Simulation summary

rock-salt YN (Fm-3m) by GGA-PBE -> V/N 14.8 Å^3/atom; vs experiment: volume = 14.65 Å³/atom (diffraction)
hcp Al (P63/mmc) by EAM (force field) -> V/N 16.8 Å^3/atom; vs experiment: Al (Fm-3m): volume = 16.60 Å³/atom (diffraction)
Ge7C (P-43m) by GFN1-xTB (tight binding) -> V/N 21.3 Å^3/atom
GaIn4P3As2 (R3m) by GFN1-xTB (tight binding) -> V/N 26.0 Å^3/atom
Cd2Hg2SeSTe2 (Pmm2), (001) biaxial strain, ε = +1% by LDA -> V/N 29.7 Å^3/atom
Zn2PbPSb (P4mm), P = 4 GPa by PW91 -> V/N 23.8 Å^3/atom
V2Sn2S7Se (Cm), no spin by GGA-PBE -> V/N 22.8 Å^3/atom
GeSnO4 (P312) by GGA-PBEsol -> V/N 20.5 Å^3/atom